Computed values

CdMnTe₂ in Cm, (001) in-plane biaxial strain of +1.5%
functional: GGA-PBEsol
conduction-band effective mass: 1.21 m_e

Co₂AgCu₂ in C2/m, -2% [001] uniaxial strain
functional: EAM (force field)
V/N: 12.8 Å³ per atom

TiTaCo₃Al₃ in R-3m
functional: MACE-MPA-0 (machine-learned potential)
remark: without LO-TO splitting
highest optical phonon frequency at Γ: 395 cm-1

In₂Al₂V₂O₉ in Pbam
functional: PBE+U
ΔEf: -2.51 eV atom⁻¹

WMoO6 in P21, +3% uniaxial strain along [010], other dimensions held
functional: GGA-PBE
strain energy: 3.884 meV atom⁻¹
σ_uniaxial (tensile > 0): 3.168 GPa

HfZr in P-6m2, (0001) in-plane biaxial strain of -4.5%
functional: LDA
mean density of states in a window of roughly ±0.2 eV centred on EF: 1.072 states/eV per atom
mean magnitude of the group velocity on the Fermi surface: 3.093 10⁵ m/s

LaYPt₄Sn₄ in P4mm
functional: GGA-PBEsol
crystal density: 11.27 g/cm3
mean nearest-neighbour (NN) spacing: 2.759 Å
unit-cell edge length a: 4.530 Å
length of lattice vector c: 10.65 Å
mean first-shell distance ⟨R⟩ for the Sn site: 2.643 Å

AgLiTaNbO6 in R3
functional: LDA
remark: doubtful
harmonic mean of the directional hole effective masses: 1.851 m_e

Cu₂O in Pn-3m
functional: r²SCAN
V/N: 12.9 Å³ per atom
experiment: volume 12.96 Å³/atom (diffraction)

ScP2S4I in P4/mmm
functional: GGA-PBEsol
V/N: 23.9 Å³ per atom

CaZn₂Si₂ in P4/nmm
functional: AM05
V/N: 17.5 Å³ per atom

Bi₅SbTe₉, isolated sheet
functional: LDA
harmonic mean of the directional hole effective masses: 0.527 m_e

W3MoS8 in Pmm2, -2.4% biaxial strain in the (010) plane
functional: PBE+D3(BJ)
calculated minimum direct energy gap: 1.239 eV
experiment: Mo0.25W0.75S2 (alloy, P63/mmc): optical gap 1.9 eV (1 layer, reflectance contrast at room temperature)

zinc-blende NbN
functional: PET-OMAD-S (machine-learned potential)
V/N: 13.1 Å³ per atom
experiment: NbN (Fm-3m): volume 10.47 Å³/atom (diffraction)

IrPtS₂Te₂ in Cm, +1.5% (001) biaxial strain, out-of-plane dimension fixed
functional: PBE+D3(BJ)
mean nearest-neighbour (NN) spacing: 2.509 Å
d_min(Te–first shell): 2.602 Å
first-shell Te bond distance (max.): 2.646 Å

AgS in C2/c
functional: GGA-PBEsol
unit-cell edge length a: 6.054 Å
length of lattice vector b: 4.229 Å
length of lattice vector c: 6.200 Å
crystal density: 6.115 g/cm3
mean nearest-neighbour (NN) spacing: 2.412 Å
conventional-cell β: 106.7 deg

SnMgO₂ in P4mm, under 4 GPa pressure
functional: LDA
calculated VBM–CBM gap: 0.76 eV

Ag₂AuSn in P3m1
functional: SCAN
mean magnitude of the group velocity on the Fermi surface: 10.35 10⁵ m/s

ZrSeTe, sheet
functional: GGA-PBEsol
unit-cell edge length a: 3.802 Å
mean nearest-neighbour (NN) spacing: 2.735 Å
thickness between the outermost atoms: 3.383 Å
d_min(Te–first shell): 2.898 Å
first-shell Te bond distance (max.): 2.898 Å

ZrTi₃O₈ in P2/m, (100) in-plane biaxial strain of +3%
functional: GFN1-xTB (tight binding)
V/N: 10.2 Å³ per atom

cubic diamond (C), -0.5% [110] uniaxial strain
functional: Tersoff (force field)
strain energy: 0.542 meV atom⁻¹
σ_uniaxial (tensile > 0): -6.151 GPa

WVSe2Te2 in P3m1
functional: rev-vdW-DF2
mean density of states in a window of roughly ±0.4 eV centred on EF: 0.354 states/eV per atom
spin polarization near EF: -22.22 %
largest single-site spin moment (m_max): 0.825 μ_B

Al6Sb5As in Pm, +1.5% uniaxial strain along [100]
functional: GGA-PBEsol
V/N: 28.4 Å³ per atom

Al₃PN₄ in P3m1
functional: GGA-PBE
V/N: 10.9 Å³ per atom